1. NbWS4 [P-6m2], P substituting for S (next to 3 W), 6.25% P: optB88-vdW (remark: doubtful) DOS within ~0.4 eV of EF 0.469 states/eV per atom
2. BiSbSeTe2 [#8]: DFT (PBEsol) (remark: doubtful: the gap is so narrow that the bands may be crossed or inverted) calculated energy gap 0.0 eV
3. carbon [#166], two-dimensional (2D) nanosheet, 2-layer: rVV10 (remark: doubtful) WF 4.3 eV; vs measured: C (graphene): work function 4.5 eV (monolayer, neutral graphene)
4. GaAl3PSb2As [#6]: PET-MAD-S 1.6 (machine-learned potential) B0 61 GPa
5. IrPtO4 [#164], neutral vacancy on the O sublattice (V_O) (next to 3 Ir), 24-atom simulation cell: PBE+D3(BJ) average outward relaxation of the first-neighbor shell around the defect -0.143 Å, largest atomic shift in the host crystal 0.143 Å
6. silicon disulfide [#14], two-dimensional (2D) nanosheet, 3-layer: DFT-LDA conduction-band effective mass 0.78 m0
7. CsGaS2-mC16: DFT (r2SCAN) a 7.493 Å, b-axis lattice constant 12.33 Å, c-axis length 5.923 Å, ρ 3.515 g cm⁻³, mean nearest-neighbor separation 2.638 Å, interaxial angle β in the conventional cell 112.9 °; vs measured: a = 10.572, b = 10.571, c = 16.085 Å (monoclinic TlGaSe2 type, layered, single crystal, 293 K, single-crystal XRD, on the paper's own axes)
8. BaSrScTaO6 [#216]: DFT (PBE) (remark: doubtful: the cell and its end members may not have kept one structure) excess enthalpy over a mechanical mixture of Fm-3m Ba2ScTaO6 and Fm-3m Sr2ScTaO6 4.253 meV atom⁻¹
9. boron phosphide, film, in (110) orientation,, ca. 10 Å thick: DFT (PBEsol) electron affinity χ 5.2 eV
10. HfNbS4 [P2/m], sheet, 3 layers: PBE+D3(BJ) (remark: doubtful) DOS within ~0.2 eV of EF 0.406 states/eV per atom
11. AuCuSn2(11-20) surface [#164], 6.5 Å thick layer: DFT (PBE) DOS within ~0.2 eV of EF 0.589 states/eV per atom
12. InGaSSe [#156], neutral Se-on-S antisite (Se_S) (next to 3 In), 32-atom simulation cell: r2SCAN+D3(BJ)-ATM calculated maximum bandgap in the neighbourhood of the Fermi energy 1.063 eV, calculated gap between the highest occupied and lowest unoccupied levels 1.063 eV
13. RbNbSe3 [#6], neutral vacancy on the Rb sublattice (V_Rb), 30-atom simulation cell: DFT (PBEsol) average outward relaxation of the first-neighbor shell around the defect -0.021 Å, largest atomic shift in the host crystal 0.081 Å
14. Mn3O4 [I41/amd], neutral H interstitial, 28-atom cell: DFT (PBEsol) (remark: doubtful: the moment doesn't fit the electron count, so bands are partly filled on this k-mesh) total magnetization of the cell 12.7 μB, maximum local spin moment 3.515 μB
15. wurtzite aluminum phosphide, Al-site Sn (Sn_Al), 1/18 substitution: DFT (PBEsol) a 3.895 Å, c-axis length 6.324 Å, average distance from the dopant site to its 4 nearest neighbors 2.538 Å, ΔV_atom/V_atom 1.131 %
16. MnFe4B2Si [#140]: DFT (PBEsol) formation energy from the elements -0.4 eV per atom
17. CsRbPdBr5Cl [Imm2]: hybrid DFT (HSE06) calculated energy gap 1.4 eV
18. Zn2SSe [#156], Se-site Sb (Sb_Se) (site 2 of 4), Sb doping level: 8.33%: DFT (r2SCAN) a 3.907 Å, c-axis length 25.80 Å, average distance from the dopant site to its 4 nearest neighbors 2.551 Å, ΔV_atom/V_atom 0.939 %
19. potassium(110) surface [#229], 11.1 Å thick layer: DFT (r2SCAN) (remark: doubtful: it includes the strain energy of another functional's geometry) surface formation energy 0.1 J/m^2; vs measured: K (bcc, Im-3m): mean surface energy 0.149 J/m²
20. AlCu(11-20) surface [#166], 4.1 Å thick layer: DFT (PBEsol) WF 4.6 eV
21. SnPb3O4, sheet: hybrid DFT (HSE06) (remark: doubtful) electron affinity χ 2.4 eV
22. chalcopyrite CdGeAs2 [I-42d], Sn substituting for As, 1 in 16: DFT (r2SCAN) a 5.991 Å, c-axis length 11.47 Å, average distance from the dopant site to its 4 nearest neighbors 2.705 Å, ΔV_atom/V_atom 1.691 %
23. Na5LiC6(010) surface [#44], 18.2 Å thick layer: r2SCAN+D3(BJ)-ATM E_vac − E_VBM 4.9 eV
24. TiNiGeSi [#31]: MACE-MPA-0 (machine-learned potential) volume 14 Å^3/atom
25. MnP-type platinum monogermanide(100) surface, 11.4 Å thick layer: DFT (PBEsol) (remark: doubtful) DOS within ~0.2 eV of EF 0.307 states/eV per atom
26. Pt3NiSi4 [#36]: PET-OMat-S (machine-learned potential) formation energy from the elements -0.6 eV per atom
27. In2GaAlP4 [Cm], (010) surface, 10.0 Å film: DFT (PBEsol) electron affinity χ 4.0 eV
28. CsBe2BO3F2 [#155], neutral native Cs interstitial (Cs_i), 36-atom host supercell, chemical potentials taken from the elemental phases: SevenNet-0 (machine-learned potential) defect formation enthalpy ΔHf 1.3 eV
29. indium arsenide, film, in (110) orientation,, roughly 9 Å in thickness, outermost As sites occupied by Sb: DFT (PBE) E_vac − E_VBM 4.4 eV
30. LiSr4Mg [I422], neutral Sr-on-Mg antisite, 24-atom cell: DFT (PBE) DOS within ~0.4 eV of EF 1.074 states/eV per atom
31. GeBiSbTe4 [#160]: vdW-DF (remark: doubtful: the gap is so narrow that the bands may be inverted) reciprocal of the direction-averaged inverse hole effective mass 0.986 m0
32. Y2Ga2AlInN6 [P1], neutral Y vacancy (site 1 of 2), 36-atom cell, from the pure elements: DFT (r2SCAN) (remark: doubtful: it includes the strain energy of another functional's geometry) defect formation enthalpy ΔHf 9.0 eV